Simulation summary

* trigonal MgZnSSe [P3m1], -1% (0001) biaxial strain: DFT (PBE) lattice constant a 3.997 Å, lattice constant c 26.66 Å, density 3.614 g/cm³, mean distance to the nearest neighbour 2.438 Å, shortest distance from Mg to its first shell of neighbours 2.446 Å, longest distance from Mg to its first shell of neighbours 2.586 Å
* Al2Te3 [R3]: DFT (LDA) volume 30.3 Å³/atom
* Zn₂PBr, 2D slab, uniaxial ε = +0.75% along the shortest lattice translation: revPBE+SOC (remark: doubtful) electron affinity 3.75 eV
* Sr2TiHfO6 [Amm2], +2% biaxial strain in the (001) plane: PET-OMAD-S+D3(BJ) (machine-learned potential) energy relative to the unstrained cell 9.744 meV/atom, mean in-plane stress, positive in tension 6.016 GPa
* orthorhombic TiTa₂NbO₈ [Cmm2]: LAK (remark: doubtful: it includes the strain energy of another functional's geometry) formation energy -3.08 eV/atom
* ReMnPt4Ga2 [R-3m]: DFT (PBE) density of states within about 0.2 eV of the Fermi level 0.668 states/eV per atom, spin polarisation near the Fermi level -3.67 %, largest spin moment on one atom 3.598 μB
* orthorhombic BTO [Amm2]: DFT (PBEsol) lattice constant a 3.961 Å, lattice constant b 5.684 Å, lattice constant c 5.707 Å, density 6.028 g/cm³, mean distance to the nearest neighbour 2.071 Å, shortest distance from O to its first shell of neighbours 1.866 Å; vs observed: a = 3.99, b = 5.669, c = 5.682 Å (diffraction, on the paper's own axes); BaTiO3 (P4mm): density 5.9 g/cm³
* orthorhombic Pb₄HfZrSn₂O₁₂ [Amm2], -1% (100) biaxial strain: DFT (r2SCAN) (remark: doubtful: it includes the strain energy of another functional's geometry) energy relative to the unstrained cell 3.720 meV/atom
* CrB-type nickel monoboride, +1.5% strain applied along the [001] axis: DFT (LDA) computed band gap 0.00 eV; vs observed: unstrained NiB (Cmcm): band gap 0 eV (metallic, no gap)
* rhombohedral Cd₇S₆Se [R3m]: PET-OMAD-S (machine-learned potential) volume 25.2 Å³/atom
* cubic RuCoGa₂ [Fm3̄m]: DFT (PBEsol) volume 12.5 Å³/atom
* monoclinic potassium hexabromostannate, -1.5% (001) biaxial strain: DFT (r2SCAN) mean electron effective mass 0.63 m_e
* orthorhombic Ni₃Ag₃Sn₂ [Pmm2], +0.8% strain applied along the [001] axis: DFT (PBE) longest distance from Ni to its first shell of neighbours 3.273 Å, mean transverse strain -0.269 %
* rhombohedral LiHTaNbO₆ [R3]: SCAN formation energy -2.42 eV/atom
* orthorhombic In₂SbCl [Pmn2₁]: PBE+D3(BJ) computed smallest direct gap 0.546 eV
* monoclinic ordered Hf₀.₂₅Zr₀.₇₅O₂ [Pm]: DFT (PBEsol) formation energy -3.53 eV/atom
* chalcopyrite CdGeAs2 [I-42d], +1.5% biaxial strain in the (001) plane: rev-vdW-DF2 volume 26.1 Å³/atom
* anatase (titania), -2% strain applied along the [001] axis: GFN1-xTB (tight binding) volume 10.1 Å³/atom; vs observed: unstrained TiO2 (I41/amd): volume 11.17 Å³/atom (diffraction)
* rhombohedral Ti₂Zr₃Al [R32]: PET-OMat-S (machine-learned potential) formation energy -0.07 eV/atom
* BAs [P63/mmc], -1% biaxial strain in the (0001) plane: GFN1-xTB (tight binding) lowest optical phonon at the zone centre (negative if imaginary) -226.4 cm⁻¹
* trigonal Mo₂SSe₂Te [P3m1]: hybrid DFT (HSE06) computed band gap 1.01 eV
* cubic Laves phase ZrZn₂, at p = 5 GPa: optB88-vdW density of states within about 0.2 eV of the Fermi level 1.245 states/eV per atom
* GaAlO3 [R3c], +1% biaxial strain in the (0001) plane, other dimensions held: DFT (LDA) mean electron effective mass 0.34 m_e
* La2CoAlO6 [P4/mmm]: DFT (r2SCAN) net magnetic moment 0.00 μB/atom
* high-temperature tetragonal niobium oxide phosphate, -1% (001) biaxial strain: DFT (PBE) computed smallest direct gap 3.625 eV
* trigonal FePtNi₄ [P3m1], -1% (0001) biaxial strain: EAM (force field) energy relative to the unstrained cell 2.528 meV/atom, mean in-plane stress, positive in tension -3.603 GPa
* hexagonal ordered NaMg₀.₅Cd₀.₅ [P6₃/mmc], +1.5% strain applied along the [11̄00] axis: DFT (LDA) lattice constant a 5.044 Å, lattice constant c 9.510 Å, density 2.931 g/cm³, mean distance to the nearest neighbour 3.011 Å, shortest distance from Cd to its first shell of neighbours 2.886 Å, longest distance from Cd to its first shell of neighbours 3.369 Å
* trigonal GaCu₂InO₄ [P3̄m1]: GW (G0W0@PBE) computed band gap 1.45 eV
* tetragonal Fe₆CoPtNi₂ [P4mm]: MACE-MPA-0 (machine-learned potential) lowest optical phonon at the zone centre (negative if imaginary) 61.40 cm⁻¹
* orthorhombic AuCuAl₄ [Cccm]: EAM (force field) lowest optical phonon at the zone centre (negative if imaginary) -35.07 cm⁻¹
* orthorhombic Cs₂Ni₃P₂I₂ [Fmm2]: DFT (LDA) mean electron effective mass 0.73 m_e
* cubic strontium selenide [Fm3̄m]: PBE+D3(BJ) computed band gap 2.07 eV; vs observed: band gap 3.81 eV (single crystal, optical spectra)